First-principles data

DFT-r2SCAN gives orthorhombic Ca3 O1 Si1 (Pnma) (ε_[100] = -0.75%, uniaxial) a volume of 20.8 A^3/atom. Experimentally, unstrained Ca3 O1 Si1 (Pnma) has a volume of 20.98 Å³/atom (diffraction).